Formula & Space group & experiment & Theory & Remark & Atomic volume [Å³/atom] \\
\hline
ScMn2AlC & P4/mmm & - & r2SCAN meta-GGA & - & 15.0 \\
Sr2CuWO6 & I4/m & volume = 12.40 Å³/atom (diffraction) & vdW-DF-cx & doubtful & 12.4 \\
PbSnTe2 & P4/mmm & - & SevenNet-l3i5 (machine-learned potential) & - & 34.2 \\
zinc-blende BP & F-43m & volume = 11.77 Å³/atom (diffraction) & DFT (PBE) & - & 11.7 \\
ScIn3O6 & R3 & - & DFT (PBE) & - & 13.1 \\
AlSb & - & volume = 28.86 Å³/atom (diffraction) & r2SCAN meta-GGA & - & 29.6 \\
Sn2GeSi & R3m & - & PET-MAD-S 1.6+D3(BJ) (machine-learned potential) & - & 27.7 \\
In3GaAl2As6 & Pm & - & PET-OMat-S (machine-learned potential) & - & 26.5 \\
AlGa3P4 & P-43m & - & revPBE & - & 21.6 \\
Si3C & P-4m2 & - & DFT (PBE) & - & 14.9 \\
K2Ba3Sr3 & R3m & - & SevenNet-l3i5 (machine-learned potential) & - & 59.3 \\
CdZn4STe4 & Imm2 & - & PET-MAD-S 1.6 (machine-learned potential) & - & 27.8 \\
Sn3CSi12 & I-4m2 & - & DFT-LDA & - & 20.5 \\
EuAg4Au & Cmmm & - & MACE-MPA-0 (machine-learned potential) & - & 22.0 \\
zircon-type HfSiO4 & - & volume = 10.73 Å³/atom (diffraction) & DFT-LDA & - & 10.4 \\
In2GaAlN4 & Pm & - & PET-OMat-S (machine-learned potential) & - & 13.4 \\
Ti2SiSn & Pmn21 & - & DFT (PBE) & - & 17.8 \\
Pd3Sb4 & C2/m & - & WC & - & 21.5 \\
Ta3NbO10 & Amm2 & - & PET-OMat-S (machine-learned potential) & - & 17.8 \\
ZrSSe & P3m1 & - & PET-OMAD-S+D3(BJ) (machine-learned potential) & - & 21.5 \\
NaLi5 & P-62m & - & DFT (PBEsol) & - & 22.8 \\
CdZn3S3Se & R3m & - & PET-OMAD-S (machine-learned potential) & - & 21.3 \\
Ga3Al2As3Sb2 & I-4m2 & - & SevenNet-0 (machine-learned potential) & - & 26.1 \\
corundum-type In2O3 & R-3c & volume = 12.61 Å³/atom (diffraction) & PET-OMAD-S+D3(BJ) (machine-learned potential) & - & 12.6 \\
AsTaO4 & Pnna & - & MACE-MPA-0 (machine-learned potential) & - & 13.9 \\
Sn2Si3Ge5C10 & C2 & - & MACE-MPA-0 (machine-learned potential) & - & 12.5 \\
ScSbSe2Te & R3m & - & r2SCAN+D3(BJ) & - & 27.1 \\
rocksalt AlAs & Fm-3m & AlAs (F-43m): volume = 22.67 Å³/atom (diffraction) & PET-OMat-S (machine-learned potential) & - & 18.7 \\
wurtzite SiC & - & volume = 10.34 Å³/atom (diffraction) & r2SCAN meta-GGA & - & 10.3 \\
YNbV5Sn6 & Cmm2 & - & DFT (PBE) & - & 19.2 \\
CaMg2 & P63/mmc & volume = 28.74 Å³/atom (293 K, diffraction) & MACE-MPA-0 (machine-learned potential) & - & 28.4 \\
Si5C2Ge3 & I-4m2 & - & DFT (PBEsol) & - & 16.1 \\